Calculated properties

Q: What does r²SCAN+D3(BJ) give for MoWS2Se2 (Cm)?
A: The cell length a is 12.85 Å, the b is 3.237 Å, the cell parameter along the c axis is 5.592 Å, the mass density is 7.223 g/cm³, the avg. NN distance rNN is 2.440 Å and the avg. distance from Mo to its 6 NNs is 2.465 Å.

Q: What does r2SCAN meta-GGA give for Hf3BN2 (Immm) (-2.25% biaxial strain in the (001) plane)?
A: The cell length a is 3.200 Å, the b is 4.502 Å, the cell parameter along the c axis is 9.945 Å, the mass density is 13.31 g/cm³, the avg. NN distance rNN is 2.251 Å and the min. B–1NN distance is 2.251 Å.

Q: What does r2SCAN meta-GGA give for AgGaHg2Te4 (I-42m) (-2.4% (001) biaxial strain)?
A: The cell length a is 6.308 Å, the cell parameter along the c axis is 13.06 Å, the mass density is 6.958 g/cm³, the avg. NN distance rNN is 2.702 Å, the min. Te–1NN distance is 2.638 Å and the maximum first-shell bond length around tellurium is 2.828 Å.

As measured, F2Hg (Fm-3m) has a = 5.54 Å (fluorite type).
Q: What does r2SCAN meta-GGA give for fluorite-type F2Hg?
A: The cell length a is 5.562 Å, the mass density is 9.209 g/cm³, the avg. NN distance rNN is 2.409 Å and the avg. distance from Hg to its 8 NNs is 2.409 Å.

Q: What does r2SCAN meta-GGA give for TaAu4 (I4/m)?
A: The cell length a is 6.396 Å, the cell parameter along the c axis is 4.229 Å, the mass density is 18.60 g/cm³, the avg. NN distance rNN is 2.835 Å and the avg. distance from Ta to its 12 NNs is 2.889 Å.

Q: What does r2SCAN meta-GGA give for C5MoSi3Ti (P3m1) (-1% (0001) biaxial strain)?
A: The cell length a is 3.103 Å, the cell parameter along the c axis is 13.48 Å, the mass density is 4.258 g/cm³, the avg. NN distance rNN is 1.911 Å, the min. C–1NN distance is 1.875 Å and the maximum first-shell bond length around carbon is 2.121 Å.

Task: estimate the r2SCAN meta-GGA result for HfTiN2O (I4mm) (+0.8% biaxial strain in the (110) plane).
Answer: cell length a 3.891 Å, cell parameter along the c axis 10.48 Å, mass density 5.658 g/cm³, avg. NN distance rNN 1.935 Å, min. O–1NN distance 1.791 Å and maximum first-shell bond length around oxygen 1.978 Å

When unstrained LuO4Ta (phase not stated) is measured, the density is 9.75 g/cm³.
Q: What does r2SCAN meta-GGA give for M-type LuO4Ta (-1.6% (001) biaxial strain)?
A: The cell length a is 6.807 Å, the b is 10.66 Å, the cell parameter along the c axis is 5.028 Å, the mass density is 10.00 g/cm³, the avg. NN distance rNN is 1.952 Å and the min. O–1NN distance is 1.858 Å.

Task: estimate the r2SCAN meta-GGA result for Nb4Rh4Bi3Sb (P-43m).
Answer: cell length a 6.284 Å, mass density 10.25 g/cm³ and avg. NN distance rNN 2.685 Å

Experimentally, O5V2 (C2/c) has a = 11.972, b = 4.702, c = 5.325 Å (powder, X-ray diffraction, on the paper's own axes). Experimentally, O5V2 (orthorhombic, Pmmn) has a density of 3.36 g/cm³.
Task: estimate the r2SCAN meta-GGA result for high-pressure delta-O5V2.
Answer: cell length a 11.85 Å, b 4.647 Å, cell parameter along the c axis 5.343 Å, mass density 4.230 g/cm³, avg. NN distance rNN 1.689 Å and β angle of the conventional unit cell 103.8 degrees

Q: What does DFT (PBEsol) give for Cr5Te (Cmmm) (under 8 GPa pressure)?
A: The cell length a is 4.040 Å, the b is 12.19 Å, the cell parameter along the c axis is 2.963 Å, the mass density is 8.822 g/cm³, the avg. NN distance rNN is 2.420 Å and the average distance from the Cr site to its 12 nearest neighbors is 2.620 Å.

In experiments on FeS2 (Pnnm), a = 4.445, b = 5.425, c = 3.386 Å (diffraction, on the paper's own axes) and the density is 4.9 g/cm³ (marcasite, mineral specific gravity).
Q: What does r2SCAN meta-GGA give for orthorhombic FeS2?
A: The cell length a is 4.428 Å, the b is 5.401 Å, the cell parameter along the c axis is 3.380 Å, the mass density is 4.929 g/cm³, the avg. NN distance rNN is 2.213 Å and the min. S–1NN distance is 2.205 Å.

Task: estimate the HSE06+D3 result for Hf2SSe5Zr (Cm).
Answer: cell length a 6.456 Å, b 11.18 Å, cell parameter along the c axis 6.294 Å, mass density 6.400 g/cm³, avg. NN distance rNN 2.603 Å and β angle of the conventional unit cell 90.08 degrees

Q: What does r2SCAN meta-GGA give for Mg2OS (Pmmn) (-0.8% biaxial strain in the (001) plane)?
A: The cell length a is 3.490 Å, the b is 3.955 Å, the cell parameter along the c axis is 7.897 Å, the mass density is 2.945 g/cm³, the avg. NN distance rNN is 2.140 Å and the min. S–1NN distance is 2.551 Å.

Q: What does DFT (PBEsol) give for AgBaGa6 (P4/mmm)?
A: The cell length a is 4.554 Å, the cell parameter along the c axis is 7.904 Å, the mass density is 6.722 g/cm³ and the avg. NN distance rNN is 2.716 Å.

Task: estimate the DFT (PBEsol) result for Mn2FeGa (F-43m) (remark: doubtful).
Answer: cell length a 5.670 Å, mass density 8.578 g/cm³ and avg. NN distance rNN 2.455 Å

Task: estimate the r2SCAN meta-GGA result for Co5Ge (Amm2).
Answer: cell length a 4.111 Å, b 7.507 Å, cell parameter along the c axis 4.332 Å, mass density 9.124 g/cm³, avg. NN distance rNN 2.497 Å and avg. distance from Ge to its 12 NNs 2.505 Å

Experimentally, AgLaOSe (P4/nmm) has a = 4.125, c = 9.3 Å.
Task: estimate the HSE06 hybrid DFT result for AgLaOSe (P4/nmm).
Answer: cell length a 4.129 Å, cell parameter along the c axis 9.398 Å, mass density 7.083 g/cm³ and avg. NN distance rNN 2.575 Å

Q: What does r2SCAN meta-GGA give for Pb2SSe (C2/m)?
A: The cell length a is 14.25 Å, the b is 4.296 Å, the cell parameter along the c axis is 7.438 Å, the mass density is 7.781 g/cm³, the avg. NN distance rNN is 3.017 Å and the β angle of the conventional unit cell is 99.98 degrees.

Task: estimate the DFT (PBEsol) result for RhV (Cmmm).
Answer: cell length a 5.766 Å, b 6.617 Å, cell parameter along the c axis 2.757 Å, mass density 9.713 g/cm³ and avg. NN distance rNN 2.482 Å

Task: estimate the r2SCAN meta-GGA result for KRbS4Sb2 (C2).
Answer: cell length a 8.992 Å, b 9.520 Å, cell parameter along the c axis 6.902 Å, mass density 3.264 g/cm³, avg. NN distance rNN 2.653 Å and β angle of the conventional unit cell 121.3 degrees

Q: What does HSE06 hybrid DFT give for Mg3O5Zn2 (C2/m) (+0.75% (010) biaxial strain)?
A: The cell length a is 10.00 Å, the b is 2.981 Å, the cell parameter along the c axis is 7.380 Å, the mass density is 4.920 g/cm³, the avg. NN distance rNN is 2.114 Å and the min. Mg–1NN distance is 2.106 Å.

In experiments on BrCsO4 (I41/amd), a = 5.751, c = 14.821 Å (diffraction).
Q: What does HSE06 hybrid DFT give for BrCsO4 (I41/amd)?
A: The cell length a is 5.831 Å, the cell parameter along the c axis is 15.01 Å, the mass density is 3.604 g/cm³, the avg. NN distance rNN is 1.883 Å and the avg. distance from Br to its 4 NNs is 1.609 Å.

Task: estimate the HSE06 hybrid DFT result for SSeSn3Te (I4mm).
Answer: cell length a 4.306 Å, cell parameter along the c axis 18.54 Å, mass density 5.747 g/cm³, avg. NN distance rNN 2.811 Å and avg. distance from Sn to its 6 NNs 3.071 Å